Computed values

HSE06 run on vacancy-ordered double perovskite Cl6Rb2Te in Fm-3m finished: computed direct band gap = 3.45 eV
r2SCAN run on SrLaPd2H4 in P4/mmm finished: magnetic moment = 0.00 μB/atom
r2SCAN+rVV10 with independent particles and HSE06's gap, at 589 nm run on GeNNaSe in Pca2_1 finished: refractive-index anisotropy Δn at 589 nm (when below the direct energy gap) = 0.296, refractive index at 589 nm (for photon energies below the direct gap) = 2.28
DD-r2SCANH with spin-orbit coupling run on As2Na2TeZn3 in P6_3mc finished: DD-r²SCANH direct–fundamental gap difference Eg,dir − Eg = 0.00 eV
a learned potential, on a structure that the potential relaxed and DFT didn't run on NaIn2C4 in Pmma finished: V_MLIP (MLIP-relaxed geometry, not DFT-relaxed) = 17.82 Å^3/atom, formation energy from a machine-learning potential on its own relaxed structure without DFT relaxation = 0.005 eV/atom, MLIP energy above competing phases (MLIP-relaxed structure, no DFT relaxation) = 71 meV/atom
r2SCAN run on LiTi4Si4 in Immm finished: volumetric mass density = 3.73 g/cm3, E_hull (compound itself excluded from the hull) = 189 meV/atom, atomization energy per atom = 4.86 eV/atom, density of states at the Fermi energy = 0.49 per eV per atom
HSE06 run on Cs2AgAuBr6 in I4/mmm finished: computed direct band gap = 0.96 eV
r2SCAN+rVV10 run on I7Nb3Te in P3m1 finished: conduction-band density of states effective mass = 1.19 m_e, electron effective mass in the lightest direction = 0.69 m_e, largest principal value of the conduction-band effective mass tensor = 2.07 m_e, vertical energy gap from the conduction band edge to the next band up = 0.93 eV, m*_DOS,h = 7.28 m_e, effective hole mass mh* along the direction of smallest mass = 3.48 m_e
LDA run on Rb2KTaOS3 in Cm finished: ΔEf = -1.60 eV/atom
r2SCAN run on BCsH4O4 in P4/n, spin-unpolarized finished: volumetric mass density = 3.22 g/cm3, atomization energy per atom = 4.39 eV/atom
a calculation of effective masses (r2SCAN on HSE06's structure, without spin-orbit coupling) run on O6PbSiTe in P312 finished: effective hole mass mh* along the direction of smallest mass = 0.42 m_e, hole effective mass in the heaviest direction = 1.03 m_e, energy separation between the highest and second-highest valence bands at the VBM k-point = 1.46 eV, minimum energy separation to the next conduction band for states near the CBM = 2.31 eV, smallest energy separation to the next band among states near the valence band maximum = 1.27 eV, energy separation between the CBM and the opposite-spin conduction band edge = 0.00 eV
HSE06 run on Na4Zr3S14 in C2/c finished: computed E_gap = 2.41 eV
a learned potential, on a structure that the potential relaxed and DFT didn't run on PbZr3 in I4/mmm finished: V_MLIP (MLIP-relaxed geometry, not DFT-relaxed) = 22.54 Å^3/atom, formation energy from a machine-learning potential on its own relaxed structure without DFT relaxation = -0.217 eV/atom, MLIP energy above competing phases (MLIP-relaxed structure, no DFT relaxation) = 40 meV/atom
HSE06 run on K2RhGaH6 in Fm-3m finished: computed E_gap = 1.13 eV
HSE06 run on LiPbF3 in P4mm finished: computed direct band gap = 5.51 eV
r2SCAN+rVV10 run on BiCl3 in P6_3/mmc finished: ΔEf = -1.12 eV/atom [expt.: BiCl3 (phase not stated): formation enthalpy = -379.1 kJ/mol (298 K)]
PBEsol, harmonic run on B3 BeSe finished: lowest zone-centre optic phonon wavenumber calculated with PBEsol (negative when imaginary) = 509 cm^-1, highest Γ-point phonon frequency without LO-TO splitting (PBEsol) = 509 cm^-1, lowest phonon frequency at cell-doubling q-points (PBEsol, negative if imaginary) = 98 cm^-1, largest imaginary phonon frequency from PBEsol (shown as negative, 0 if none) = 0 cm^-1, PBEsol highest phonon frequency ω_max = 610 cm^-1, ⟨ωph⟩ from PBEsol = 328 cm^-1 [expt.: BeSe (F-43m): highest zone-centre phonon = 501 cm⁻¹ (film, Raman scattering)]
r2SCAN+rVV10 run on InNaTe4Zn2 in I-42m finished: volumetric mass density = 4.99 g/cm3, E_hull (compound itself excluded from the hull) = 59 meV/atom, atomization energy per atom = 2.72 eV/atom
PBEsol run on AlMgN3Si in P2_1 finished: lowest principal piezoelectric d coefficient (E ∥ polar axis) = -3.7 pC/N, largest squared coupling factor of the thickness-shear mode = 11.0 %, largest thin-film transverse piezoelectric coefficient e31,f = 1.43 C m⁻², max. harvester FoM e31,f²/ε = 19.3 GPa
r2SCAN run on Bi3NiZr5 in P6_3/mcm finished: computed E_gap = 0.00 eV
r2SCAN run on Al2Na2S3Se in Fmm2 finished: computed direct band gap = 3.87 eV
perturbation theory (r2SCAN) run on BBe2CuS4 in I-4, temperature: 600, bands: hse06, carriers: holes, doping: 19 finished: electronic relative permittivity εel provided to AMSET = 6.1
r2SCAN run on PdAu2Cd in P4/mmm, wavelength: 633, thickness: 10 finished: mean absorption cross section per unit volume of a small sphere in water at wavelengths from 700 to 1350 nm = 3.6 μm² per μm³, imaginary part of the interband dielectric function averaged over 800–2500 nm = 30.3
isotropic Eliashberg theory in PBEsol run on CaHg2 in P6/mmm finished: superconducting Tc within the isotropic approximation to Eliashberg theory = 0.4 K
r2SCAN+rVV10 run on CsPd5S2Sn in P4/mmm finished: magnetic moment = 0.00 μB/atom
r2SCAN+rVV10 run on InGa2Se2S in Cm finished: atomic volume = 25.2 Å^3/atom
r2SCAN run on Al2Ca in Imma finished: atomic volume = 22.6 Å^3/atom [expt.: Al2Ca (Fd-3m): volume = 21.49 Å³/atom (diffraction)]
r2SCAN run on CuS in P-3m1 finished: volumetric mass density = 4.72 g/cm3, E_hull (compound itself excluded from the hull) = -29 meV/atom, atomization energy per atom = 3.71 eV/atom, density of states at the Fermi energy = 0.56 per eV per atom [expt.: CuS (P63/mmc): density = 4.6 g/cm³ (288 to 298 K), cohesive energy = 670.2 kJ/mol (standard enthalpy of atomisation at 298 K)]
PBEsol run on tetrarooseveltite (AsBiO4) finished: ΔEf = -1.37 eV/atom [expt.: AsBiO4 (phase not stated): formation enthalpy = -795.21 kJ/mol, or -1.3736 eV/atom (298.15 K)]
r2SCAN run on Li2O3Ti in Imm2 finished: optical dielectric constant = 4.58, wavenumber of the lowest optical phonon at the Γ point = 144 cm^-1, maximum phonon frequency ω_max at Γ (with NAC) = 849 cm^-1
GW (G0W0@r2SCAN) run on Ba2LaO6Ta in C2/m finished: computed E_gap = 5.47 eV
r2SCAN run on Br6Pb in I4/mmm finished: magnetic moment = 0.00 μB/atom